First-principles data

Task: estimate the optB88-vdW result for the neutral Hfᵢ defect in HfZrS₃Te (No. 10) (24-atom supercell, referenced to the pure elements) (remark: doubtful: it includes the strain energy of another functional's geometry).
Answer: energy of formation -1.28 eV

Q: What does AM05 give for the (010) surface of La2NiAu2 (C2/m) (6.0 Å film) (remark: doubtful: it includes the strain energy of another functional's geometry)?
A: The specific surface energy is 1.35 J/m2.

When MgGeO3 (R-3) is measured, the volume is 9.67 Å³/atom (diffraction).
Task: estimate the r2SCAN meta-GGA result for magnesium metagermanate ilmenite.
Answer: atomic volume 9.7 Å3/atom

Task: estimate the r2SCAN meta-GGA result for the B(C) defect in Mn₂FeGaC (No. 10) (1/6 substitution).
Answer: DOS near EF (about ±0.4 eV) 0.440 states/eV per atom, spin polarization near the Fermi level -23.13 %, total spin moment per cell 50.85 μ_B and maximum site-projected spin moment 3.157 μ_B

Q: What does HSE06 hybrid DFT give for a (112̄0)-oriented NaAcTe₂ surface (No. 166) (film 9.4 angstroms in thickness)?
A: The EA is 2.51 eV.

Task: estimate the HSE06 hybrid DFT result for the neutral Va(As) defect (4-fold site) in La₂Rh₄AuAs₃ (No. 115) (30-atom supercell, referenced to the pure elements) (remark: doubtful: it includes the strain energy of another functional's geometry).
Answer: energy of formation 2.11 eV

Q: What does DFT (PBEsol) give for CoAu₈ (No. 139) (remark: not the ground state)?
A: The net spin moment is 0.19 μB per atom.

Q: What does HSE06 hybrid DFT give for a (001)-oriented B-tantalum pentoxide surface (film 10.7 angstroms in thickness)?
A: The mean NN distance is 1.855 Å, the vertical distance between the film's topmost and bottommost nuclei is 11.89 Å and the smallest interatomic separation is 1.727 Å.

Task: estimate the r2SCAN meta-GGA result for the neutral Nᵢ defect in BaAuZnIn (No. 160) (32-atom supercell).
Answer: DOS near EF (about ±0.4 eV) 0.512 states/eV per atom

Task: estimate the PET-OMat-S (machine-learned potential) result for Ti₂ZnGe₃ (No. 38) (remark: without LO-TO splitting).
Answer: highest phonon wavenumber at q = 0 (without LO–TO splitting) 290 cm^-1

Q: What does DFT (PBEsol) give for the (010) surface of TiRh2 (Pnma) (8.2 Å film)?
A: The calculated electronic band gap is 0.00 eV.

Q: What does r2SCAN meta-GGA give for KIrTe₂ (No. 12)?
A: The lattice constant a is 7.125 Å, the b-axis length is 4.115 Å, the lattice parameter c is 8.056 Å, the crystal density is 7.160 g/cm^3, the mean NN distance is 2.900 Å and the mean nearest-neighbour (NN) distance of tellurium for a coordination number of 3 is 2.702 Å.

Task: estimate the HSE06 hybrid DFT result for Nb substituting for Ti in C15 TiCo2 (Fd-3m) (1 in 8).
Answer: DOS near EF (about ±0.4 eV) 0.910 states/eV per atom

Q: What does HSE06 hybrid DFT give for Be3HgTe3S (R3m)?
A: The compression modulus is 60 GPa.

Q: What does MACE-MPA-0 (machine-learned potential) give for Co₂Cu₄AgAl (No. 25)?
A: The Debye temperature ΘD from the average sound velocity is 321.7 K.

Task: estimate the r2SCAN+SOC result for the neutral Va(Pd) defect in BaIr₂PdGa₄ (No. 166) (32-atom supercell, referenced to the pure elements) (remark: doubtful: it includes the strain energy of another functional's geometry).
Answer: energy of formation 0.77 eV

Q: What does SOGGA give for the neutral Biᵢ defect in ZnBi₂O₆ (No. 162) (27-atom supercell, referenced to the pure elements) (remark: doubtful: it includes the strain energy of another functional's geometry)?
A: The energy of formation is -3.45 eV.

Q: What does SevenNet-0 (machine-learned potential) give for Ba2SnBi2 (Immm)?
A: The shear modulus (VRH average) is 10.34 GPa, the polycrystalline Young's modulus (Hill) is 27.74 GPa, the VRH Poisson's ratio is 0.341, the aggregate compressional wave velocity VP is 2.505 km/s, the transverse acoustic velocity vT in polycrystalline form is 1.230 km/s and the Debye temperature ΘD from the average sound velocity is 120.8 K.

Q: What does r2SCAN meta-GGA give for P substituting for N (next to 4 Al) in Sc2Al3N5 (Imm2) (1 in 25)?
A: The lattice constant a is 3.250 Å, the b-axis length is 16.56 Å, the lattice parameter c is 4.556 Å, the mean dopant-site bond length (CN = 4) is 2.252 Å and the relative change in volume per atom is 3.169 %.

Q: What does MACE-MPA-0 (machine-learned potential) give for Y3Co (Pnma)?
A: The atomic volume is 26.0 Å3/atom.

Task: estimate the DFT (PBEsol) result for the (10-10) surface of TaFeB (P-62m) (10.2 Å film).
Answer: work function Φ 3.93 eV

Task: estimate the DFT (PBEsol) result for a (110)-oriented LaCoPdSb₂ surface (No. 129) (film 9.0 angstroms in thickness).
Answer: DOS near EF (about ±0.2 eV) 0.700 states/eV per atom

Measurements on undoped SiC (21R, R3m) find a band gap of 2.86 eV (exciton energy gap, at 4.2 or 6 K).
Q: What does HSE06 hybrid DFT give for the Br(C) defect (site 1 of 7) in 21R-silicon carbide (No. 160) (3.57% Br doping)?
A: The calculated largest Eg near the Fermi energy is 1.297 eV and the calculated occupied-unoccupied gap is 0.000 eV.

Q: What does PET-OMAD-S (machine-learned potential) give for Y₂PdCuAl₄ (No. 38)?
A: The minimum optical phonon frequency ω_min at the Γ point (imaginary modes negative) is 108.0 cm^-1.